DFT results

Formula	Space group	Case	Functional	Remark	Result	lab value
Fe₃Ni₂	#12	-	EAM (force field)	-	lowest zone-center optical phonon frequency (negative if imaginary) 93.90 1/cm	-
InGaSc2N4	P3m1	Si substituting for Ga, 1 in 4	PBEsol	-	computed largest eigenvalue gap in the neighborhood of the Fermi level 1.435 eV; computed energy separation between the highest filled and lowest empty states 0.000 eV	-
CoAuIn2Al2	R-3m	-	PBE	-	formation energy from the elements -0.21 eV atom⁻¹	-
SrPbS₂O₆	#6	-	LDA	doubtful: it includes the strain energy of another functional's geometry	ΔE_mix vs. P21/m PbSO₃ and P21/m SrSO₃ 0.549 meV/atom	-
LiFeN(112̄0)	#186	5.9 Å film	PBEsol	doubtful	mean nearest-neighbour (NN) spacing 1.823 Å; slab thickness between the outermost nuclei 4.855 Å; smallest interatomic separation 1.705 Å	-
KLiBi2O6	R3	neutral Li-on-Bi antisite (site 2 of 2), 30-atom cell, from the pure elements	PBEsol	doubtful	formation enthalpy 0.85 eV	-
ZrPbSiO6	P2	-	LDA	-	computed energy gap 2.12 eV	-
InGaO₃	-	(100)-oriented film, about 13 Å thick (on the ordered crystal's own axes)	HSE06@PBE	-	computed energy gap 3.41 eV	-
La₂O₃	#164	neutral missing O atom (VO) (6-fold site), under -1% of biaxial strain in the (0001) plane, 30-atom cell, La-rich	PET-OMat-S (machine-learned potential)	-	formation enthalpy 0.52 eV	-
TlGaGe₂Te₂	#160	-	PBE+D3(BJ)	-	volume 29.5 Å3/atom	-
TaP(112̄0)	#187	6.6 Å film	PBEsol	-	electron work function 4.28 eV	-
InGaSbAs	R3m	(11-20) surface, 4.3 Å film	PET-OMat-S+D3(BJ) (machine-learned potential)	-	E_surf 0.57 J/m^2	-
Ge2SSe	P21/m	sheet, 2 layers	LDA	-	ionization potential 5.02 eV	Ge2SSe (alloy, Pnma): ionisation energy 5.6 eV (XPS)
CoAuSi₂(010)	#31	11.0 Å film	PBE	-	E_surf 1.17 J/m^2	-
In₃GaAlP₅(112̄0)	#160	4.0 Å film	PBEsol	-	computed lowest direct band-gap energy E_dir 2.012 eV	-
PtNiCu₂	#8	-	BLYP	doubtful: it includes the strain energy of another functional's geometry	formation energy from the elements 0.01 eV atom⁻¹	-